Simulation summary

Formula & Symmetry & Case & Method & Remark & Result & observed \\
\hline
Ba$_{2}$BiTaO$_{6}$ & R$\bar{3}$ & (0001) in-plane biaxial strain of +1% & HSE06@PBE & - & calculated E$_{gap}$ 3.66 eV & Ba2BiTaO6 (R-3): band gap 3.2 eV (film, 40 nm, optical absorption) \\
Sn$_{3}$Sb$_{2}$Te$_{6}$ & C2/m & (010) in-plane biaxial strain of +1.5% & DFT (PBE) & - & electronic density of states near the Fermi level (within about 0.4 eV) 0.350 states/eV per atom & - \\
VSe$_{2}$ (vanadium diselenide) & P$\bar{3}$m1 & keeping the VS$_{2}$ lattice & DFT-LDA & - & electronic density of states near the Fermi level (within about 0.2 eV) 0.665 states/eV per atom; average band velocity magnitude at E$_{F}$ 3.790 10⁵ m/s & - \\
Na$_{2}$CoFeF$_{6}$ & C2/m & - & DFT (PBE) & - & volume 12.1 Å3/atom & - \\
W$_{3}$MoS$_{8}$ & Imm2 & (010) plane strained biaxially by +1.6%, remaining dimensions unchanged & PBE+D3(BJ) & - & average nearest-neighbor distance 2.415 Å; shortest S nearest-neighbour distance 2.409 Å; largest S–ligand distance in the first coordination shell 2.420 Å & - \\
Mo$_{4}$S$_{7}$Se & P3m1 & (0001) in-plane biaxial strain of -4.5% & PBE+D3(BJ) & - & E$_{strained}$ − E$_{unstrained}$ 68.05 meV atom⁻¹; average in-plane stress (tensile positive) -14.65 GPa & - \\
YScV$_{2}$Si$_{4}$S$_{4}$ & I4mm & (001) in-plane biaxial strain of +0.8% & r2SCAN meta-GGA & - & lattice strain Δd/d$_{0}$ of the (001) planes -0.505 % & - \\
Tl2SnF6 & P-3m1 & - & HSE06@PBE & - & calculated E$_{gap}$ 5.23 eV & - \\
NbP (niobium phosphide) & I4$_{1}$md & - & RPBE & - & calculated E$_{gap}$ 0.00 eV & band gap 0 eV (non-centrosymmetric tetragonal, metallic, no gap) \\
SnSi$_{3}$O$_{8}$ & Cmmm & - & GLLB-SC & - & hole effective mass m$_{h}$* harmonically averaged over directions 1.741 mₑ & - \\
Ca$_{2}$ZrTiO$_{6}$ & P4/mmm & - & r2SCAN meta-GGA & doubtful & effective mass of electrons 0.72 mₑ & - \\
Bi$_{2}$Sb$_{2}$Se$_{3}$Te$_{3}$ & R3m & -1% strain applied along the [1$\bar{1}$00] axis & PBE+D3 & doubtful: the gap is so narrow that the bands may be inverted & effective mass of electrons 0.17 mₑ & - \\
HfSnO4 & P-4m2 & - & DFT (PBEsol) & - & crystal density 8.919 g/cm^3; average nearest-neighbor distance 2.043 Å; a 3.564 Å; c-axis lattice parameter 5.295 Å; mean distance d$_{avg}$ of the 4 nearest atoms from the Sn site 2.047 Å & - \\
A-type yttria & P$\bar{3}$m1 & - & HSE06@PBE & - & calculated E$_{gap}$ 5.90 eV & Y2O3 (Ia-3): band gap 5.6 eV (approximate value) \\
Zr$_{2}$Ag & Cmmm & - & DFT (PBE) & - & crystal density 7.697 g/cm^3; average nearest-neighbor distance 3.026 Å; a 4.334 Å; lattice parameter b 13.25 Å; c-axis lattice parameter 4.361 Å & - \\
Ca$_{2}$SbTaO$_{6}$ & I4/m & P = 2 GPa & DFT (PBE) & - & a 5.744 Å; c-axis lattice parameter 8.339 Å; crystal density 5.780 g/cm^3; average nearest-neighbor distance 2.110 Å; shortest Ta nearest-neighbour distance 1.976 Å; largest Ta–ligand distance in the first coordination shell 2.001 Å & - \\
Sn$_{3}$Ge$_{5}$ & P3m1 & +0.75% strain applied along the [11$\bar{2}$0] axis & GFN1-xTB (tight binding) & - & E$_{strained}$ − E$_{unstrained}$ 0.100 meV atom⁻¹; tension-positive uniaxial stress 0.222 GPa & - \\
wurtzite boron phosphide & P6$_{3}$mc & (0001) in-plane biaxial strain of +1% & PBE0 & - & calculated min. direct gap 4.316 eV & BP (F-43m): smallest direct gap 4.25 eV (film, photo- and electroreflectance) \\
InScZnO$_{4}$ & R3m & P = 8 GPa & DFT-LDA & - & volume 11.7 Å3/atom & - \\
Bi2Te3 & R-3m & - & r2SCAN meta-GGA & - & calculated min. direct gap 0.454 eV & smallest direct gap 0.18 eV \\
Nb2Ru3Co3 & P-4m2 & - & PET-OMat-S (machine-learned potential) & - & incompressibility 228 GPa & - \\
MgZn3S4 & Pmm2 & +1% biaxial strain in the (001) plane & DFT (PBE) & - & volume 21.0 Å3/atom & - \\
MgFeO2 & Pmmm & -0.5% biaxial strain in the (001) plane & r2SCAN meta-GGA & - & largest on-site spin moment 3.518 μB & - \\
GeSiO$_{4}$ & I$\bar{4}$m2 & keeping the SnSiO$_{4}$ lattice & SevenNet-0 (machine-learned potential) & without LO-TO splitting & highest Γ-point phonon frequency 745 cm^-1 & - \\